First-principles data

According to DFT (PBEsol), Li5BiO5 in C2/m has a hole effective mass m$_{h}$* harmonically averaged over directions of 1.185 m0.
At the TASK level, β-MnO$_{2}$ in P4$_{2}$/mnm, tetragonal (+0.75% equibiaxial strain in (001)) shows a maximum spin magnetic moment on a single atom of 2.956 μ_B. Experimentally, unstrained MnO2 (P42/mnm) has an ordered moment of 2.34 μB (for Mn).
At the PET-OMat-S (machine-learned potential) level, monoclinic Pt$_{5}$Co$_{2}$Fe in Cm, monoclinic shows a bulk modulus B of 157 GPa.
At the rVV10 level, triclinic XeN$_{2}$O$_{4}$F$_{2}$ in P-1, triclinic shows a Hill-averaged shear modulus G$_{H}$ of 7.12 GPa, a Hill-averaged Young's modulus of 18.15 GPa and a ν$_{VRH}$ of 0.274.